[OFR2] C2RhY (Amm2, No. 38), -2% uniaxial strain along [010]: average volume per atom = 13.1 Å3/atom
[PET-OMAD-S (machine-learned potential)] lead titanium oxide (PbTiO3) (P21/m, No. 11): average volume per atom = 15.4 Å3/atom; vs observed: PbTiO3 (P4mm): volume = 12.62 Å³/atom (298 K, diffraction)
[WC] AsBa4BrClRh (P2/m, No. 10): average volume per atom = 33.8 Å3/atom
[r2SCAN+D3(BJ)] 3R-niobium(IV) sulfide: average volume per atom = 19.4 Å3/atom
[PET-OMat-S (machine-learned potential)] Ag2InGaO4 (Pmma): average volume per atom = 13.9 Å3/atom
[LDA] AlCu2InS3Se (P1, No. 1): average volume per atom = 19.7 Å3/atom
[LDA] SiRu2O6 (P-31m) (remark: doubtful): average volume per atom = 8.9 Å3/atom
[r2SCAN] GeSi4Sn3 (Cm, No. 8), -2% uniaxial strain along [100]: average volume per atom = 25.3 Å3/atom